{"compound": "Sr4Cd4Pb3Te3", "space_group": "Cm", "system": "-3% biaxial strain in the (001) plane", "method": "PBE", "density of states within about 0.4 eV of the Fermi level [states/eV per atom]": 0.313, "energy relative to the unstrained cell [meV/atom]": 7.908, "mean in-plane stress, positive in tension [GPa]": -1.242}
{"compound": "hexagonal Y5Si3B", "space_group": "P63/mcm", "method": "PBE", "remark": "doubtful: the average over energy may be far from the value at the Fermi level itself, and can even change the other way", "density of states within about 0.4 eV of the Fermi level [states/eV per atom]": 0.704}
{"compound": "CuSi4", "space_group": "Ccce", "method": "PBE", "density of states within about 0.4 eV of the Fermi level [states/eV per atom]": 0.313}
{"compound": "HfVS4", "space_group": "P-6m2", "system": "spins alternating (10-10) planes", "method": "vdW-DF-C09", "density of states within about 0.4 eV of the Fermi level [states/eV per atom]": 0.506, "largest spin moment on one atom [μB]": 0.001}
{"compound": "Co3N4", "space_group": "Fd-3m", "method": "LDA (VWN)", "density of states within about 0.4 eV of the Fermi level [states/eV per atom]": 0.780}
{"compound": "B2 MnZn", "system": "+0.8% biaxial strain in the (001) plane", "method": "r2SCAN", "density of states within about 0.4 eV of the Fermi level [states/eV per atom]": 0.392, "largest spin moment on one atom [μB]": 3.827, "energy relative to the unstrained cell [meV/atom]": 0.087, "mean in-plane stress, positive in tension [GPa]": 0.208, "observed": "unstrained Mn0.50Zn0.50 (alloy, β1, CsCl type, Pm-3m): ordered moment = 3.4 μB (for Mn, canted, total Mn moment, neutron diffraction)"}
{"compound": "monoclinic Ti2Ni2GeSi", "space_group": "P21/m", "system": "+1% biaxial strain in the (010) plane", "method": "PBEsol", "remark": "doubtful: the average over energy may be far from the value at the Fermi level itself, and can even change the other way", "density of states within about 0.4 eV of the Fermi level [states/eV per atom]": 0.540}
{"compound": "trigonal TiV2MoN4", "space_group": "P3m1", "system": "P3m1 order with 9% unlike pairs", "method": "TPSS", "density of states within about 0.4 eV of the Fermi level [states/eV per atom]": 0.384}
{"compound": "tetragonal CuMnSb", "space_group": "I-4m2", "system": "-1% uniaxial strain along [001]", "method": "PBEsol", "density of states within about 0.4 eV of the Fermi level [states/eV per atom]": 0.403, "largest spin moment on one atom [μB]": 3.826, "energy relative to the unstrained cell [meV/atom]": 0.392, "uniaxial stress, positive in tension [GPa]": -0.784, "observed": "unstrained CuMnSb (cubic half-Heusler, F-43m): ordered moment = 3.95 μB (for Mn)"}
{"compound": "monoclinic Mo3VSe4Te4", "space_group": "Cm", "system": "+0.5% uniaxial strain along [100]", "method": "r2SCAN+rVV10", "density of states within about 0.4 eV of the Fermi level [states/eV per atom]": 0.449, "energy relative to the unstrained cell [meV/atom]": 0.034, "uniaxial stress, positive in tension [GPa]": 0.176}
{"compound": "orthorhombic Al2NP", "space_group": "Amm2", "method": "LDA", "density of states within about 0.4 eV of the Fermi level [states/eV per atom]": 0.051}
{"compound": "tetragonal MoAl2", "space_group": "I41/amd", "system": "at 2 GPa", "method": "PW91", "remark": "doubtful: the average over energy may be far from the value at the Fermi level itself, and can even change the other way", "density of states within about 0.4 eV of the Fermi level [states/eV per atom]": 0.775}
{"compound": "Hf2SiGeTe8", "space_group": "Pmmm", "method": "LDA", "density of states within about 0.4 eV of the Fermi level [states/eV per atom]": 0.643}
{"compound": "ZrNb3C2N2", "space_group": "P-3m1", "system": "P-3m1 order with 12% unlike pairs", "method": "PBEsol", "density of states within about 0.4 eV of the Fermi level [states/eV per atom]": 0.369, "energy relative to the P3m1 order [meV/atom]": 19.60}
{"compound": "orthorhombic W2VCrN4", "space_group": "Pmm2", "method": "PBE", "density of states within about 0.4 eV of the Fermi level [states/eV per atom]": 0.551}
{"compound": "monoclinic HfNb2TiO8", "space_group": "Pm", "method": "TPSS", "density of states within about 0.4 eV of the Fermi level [states/eV per atom]": 0.449}
{"compound": "monoclinic HfZrTi4N6", "space_group": "C2/m", "system": "+2.4% uniaxial strain along [001], other dimensions held", "method": "r2SCAN", "density of states within about 0.4 eV of the Fermi level [states/eV per atom]": 0.385, "energy relative to the unstrained cell [meV/atom]": 8.685, "uniaxial stress, positive in tension [GPa]": 11.04}
{"compound": "HfNbCN", "space_group": "P21/m", "method": "RPBE", "density of states within about 0.4 eV of the Fermi level [states/eV per atom]": 0.327}
{"compound": "orthorhombic Ti2TaVO8", "space_group": "Pmm2", "method": "PBEsol", "density of states within about 0.4 eV of the Fermi level [states/eV per atom]": 0.305, "spin polarisation near the Fermi level [%]": 51.50, "largest spin moment on one atom [μB]": 1.302}
{"compound": "HfW2TiO8", "space_group": "Cmmm", "system": "-0.5% uniaxial strain along [001]", "method": "r2SCAN+rVV10", "density of states within about 0.4 eV of the Fermi level [states/eV per atom]": 0.377}
{"compound": "orthorhombic HfTi3Si8", "space_group": "Amm2", "system": "+2.25% shear strain between [100] and [010]", "method": "optB88-vdW", "density of states within about 0.4 eV of the Fermi level [states/eV per atom]": 0.286}
{"compound": "cubic perovskite strontium ferrate(IV)", "system": "spins ferromagnetic", "method": "r2SCAN", "density of states within about 0.4 eV of the Fermi level [states/eV per atom]": 0.155, "spin polarisation near the Fermi level [%]": 19.56, "largest spin moment on one atom [μB]": 3.399, "observed": "SrFeO3 (perovskite, Pm-3m): ordered moment = 2.7 μB (for Fe, 77 K, helical spin structure)"}
{"compound": "monoclinic NiAuAg6In4", "space_group": "Cm", "system": "-1% biaxial strain in the (010) plane", "method": "PBEsol", "density of states within about 0.4 eV of the Fermi level [states/eV per atom]": 0.347, "energy relative to the unstrained cell [meV/atom]": 1.668, "mean in-plane stress, positive in tension [GPa]": -1.521}
{"compound": "lambda-WFe2", "system": "on the lattice of TiFe2", "method": "PBEsol", "remark": "doubtful", "density of states within about 0.4 eV of the Fermi level [states/eV per atom]": 1.192, "spin polarisation near the Fermi level [%]": 5.36, "largest spin moment on one atom [μB]": 0.989}
{"compound": "C14 Laves phase NbFe2", "space_group": "P63/mmc", "system": "-3% biaxial strain in the (0001) plane", "method": "LDA", "remark": "doubtful", "density of states within about 0.4 eV of the Fermi level [states/eV per atom]": 1.280, "spin polarisation near the Fermi level [%]": 5.36, "largest spin moment on one atom [μB]": 0.571}
{"compound": "hexagonal close-packed nickel", "system": "no spin", "method": "PBEsol", "remark": "doubtful: the average over energy may be far from the value at the Fermi level itself, and can even change the other way", "density of states within about 0.4 eV of the Fermi level [states/eV per atom]": 2.231}
{"compound": "tetragonal LaCu4Al8", "space_group": "I4/mmm", "method": "rev-vdW-DF2", "density of states within about 0.4 eV of the Fermi level [states/eV per atom]": 0.287}
{"compound": "monoclinic WMoTe4", "space_group": "Pm", "method": "PBE", "density of states within about 0.4 eV of the Fermi level [states/eV per atom]": 0.327}
{"compound": "trigonal SnHfNb2S8", "space_group": "P3m1", "method": "LDA", "density of states within about 0.4 eV of the Fermi level [states/eV per atom]": 0.336}
{"compound": "RuCo2NiSi8", "space_group": "C2/m", "method": "TPSS", "remark": "doubtful: the average over energy may be far from the value at the Fermi level itself, and can even change the other way", "density of states within about 0.4 eV of the Fermi level [states/eV per atom]": 0.365}
{"compound": "monoclinic Hf3CN2", "space_group": "C2/m", "system": "-1% biaxial strain in the (001) plane", "method": "PBEsol", "density of states within about 0.4 eV of the Fermi level [states/eV per atom]": 0.246, "energy relative to the unstrained cell [meV/atom]": 4.912, "mean in-plane stress, positive in tension [GPa]": -6.864}
{"compound": "trigonal Ti2Pt2SSe7", "space_group": "P3m1", "method": "GFN1-xTB (tight binding)", "remark": "doubtful: it relaxed to a cell whose proportions differ from the given one's by over 8%", "density of states within about 0.4 eV of the Fermi level [states/eV per atom]": 0.886}